| compound | symmetry | theory | remark | result | observed |
|---|---|---|---|---|---|
| tetragonal KOsO4 | I-4 | r2SCAN | the magnetic order is undecided | site magnetic moment (max.) 0.33 Bohr magnetons; magnetic polarization J 0.12 T; energetic preference for ferromagnetism over the lowest-lying alternative ordering 2 meV per magnetic atom | - |
| rhombohedral Ho(OH)3 | R3 | r2SCAN+rVV10 | - | V/N 12.4 Å³ per atom | Ho(OH)3 (P63/m): volume = 8.63 Å³/atom (diffraction) |
| cubic Ba2RhNbO6 | Fm-3m | HSE06 | - | heat of formation -2.53 eV/atom | - |
| trigonal MnV2Te3 | P-3m1 | r2SCAN | - | computed smallest valence-to-conduction band separation at the same k-point 1.06 eV | - |
| hexagonal SmAg4In | P63mc | r2SCAN | 4f moments left out | magnetic moment 0.00 Bohr magnetons per atom | - |
| tetragonal Be3P2 | I41/acd | r2SCAN+rVV10 | - | density 2.25 g cm⁻³; energy relative to competing phases -90 meV/atom; cohesive energy (E_coh) 4.08 eV/atom | density = 2.23 g/cm³ (tetragonal) |
| tetragonal K4Mn3F12 | I4/mmm | PBE | - | magnetic moment 0.00 Bohr magnetons per atom | - |
| tetragonal UPt2Ge2 | P4/nmm | r2SCAN | - | site magnetic moment (max.) 2.57 Bohr magnetons; magnetic polarization J 0.00 T; absolute spin polarisation at the Fermi level 0.0 %; energetic preference for ferromagnetism over the lowest-lying alternative ordering -126 meV per magnetic atom | - |
| orthorhombic KCrVF6 | Cmc21 | r2SCAN+U | - | V/N 15.1 Å³ per atom | - |
| orthorhombic Sr2SnTe3 | Pmn21 | HSE06 | - | computed smallest valence-to-conduction band separation at the same k-point 1.17 eV | - |
| cubic Ba2NiSbO6 | Fm-3m | r2SCAN+U | - | site magnetic moment (max.) 1.52 Bohr magnetons; magnetic polarization J 0.09 T; absolute spin polarisation at the Fermi level 97 %; energetic preference for ferromagnetism over the lowest-lying alternative ordering 45.3 meV per magnetic atom | - |
| rhombohedral KCuCd3S4 | R3m | HSEsol | - | computed smallest valence-to-conduction band separation at the same k-point 1.12 eV; density 4.53 g cm⁻³; energy relative to competing phases 5 meV/atom | - |
| monoclinic Sr2CoGaO5 | Cc | r2SCAN+U | - | computed smallest valence-to-conduction band separation at the same k-point 1.38 eV | - |
| rhombohedral MgV2H6 | R-3m | r2SCAN | - | density 3.70 g cm⁻³; energy relative to competing phases 33 meV/atom; cohesive energy (E_coh) 3.03 eV/atom; density of states at the Fermi energy 0.08 per eV per atom | - |
| orthorhombic IrZnGa | Pmmm | r2SCAN | - | heat of formation -0.41 eV/atom | - |
| tetragonal Hf2RhIrBi2 | P-4m2 | HSE06 | - | computed band gap Eg 0.53 eV | - |